First-principles data

crystal	symmetry	method	bulk modulus K [GPa]	measured
K2Ca(CO3)2	R-3m	LDA	63	bulk modulus 48.8 GPa (single crystal, 298 K, single-crystal synchrotron XRD in helium to 6 GPa)
RTP (RbTiO(PO4))	-	rVV10	84	-
YbAgGe	P-62m	optB86b-vdW	75	-
perovskite KMgF3	Pm-3m, No. 221	r2SCAN	80	bulk modulus 75.11 GPa (cubic perovskite, 293 K, adiabatic, from single-crystal elastic constants, ultrasonic pulse)
wurtzite InN	P63mc	PET-OMat, Reuss's bound at 300 K, on a structure that the potential relaxed and DFT didn't	115	bulk modulus 139 GPa (wurtzite, from measured elastic constants)
cubic perovskite BaTiO3	-	vdW-DF3-opt2	175	bulk modulus 200 GPa (cubic perovskite)
cubic SrTiO3	Pm-3m, No. 221	SCAN	194	bulk modulus 174 GPa (perovskite, isotropic aggregate)
rutile GeO2	P42/mnm	revPBE	187	bulk modulus 259 GPa (tetragonal)
V2GeC	P63/mmc	MS2	203	bulk modulus 165 GPa (MAX phase)
Cr3C2	Pnma, No. 62	r2SCAN+D4	241	bulk modulus 292 GPa (powder, synchrotron XRD in a diamond anvil cell to 44.5 GPa)
Ti2GaN	P63/mmc	OFR2	175	bulk modulus 189 GPa (anvil cell compression)
Al	-	revPBE+D3	95	bulk modulus 75.5 GPa (293 K, 99.99% purity)
211 MAX phase Nb2AlC	-	rev-vdW-DF2	180	bulk modulus 165 GPa (polycrystal, ultrasonic speeds of sound)
InSb	-	optB86b-vdW	40	bulk modulus 46.2 GPa
strontianite (SrCO3)	-	PBEsol, Reuss's bound, as under hydrostatic pressure	60	bulk modulus 64 GPa (Brillouin scattering)
rhombohedral Sb	R-3m	revPBE, Reuss's bound, as under hydrostatic pressure	24	bulk modulus 39.7 GPa